How well do first-principles methods describe KCuHfSe3 (P21/m)?

Band gap. Calculations give 0.50 eV with r2SCAN+rVV10, 1.47 eV with DD-r2SCANH with spin-orbit coupling, 1.13 eV with DFT-HSE06 and 0.57 eV with DFT-r2SCAN. In the lab it is 1.3 eV (powder, diffuse reflectance).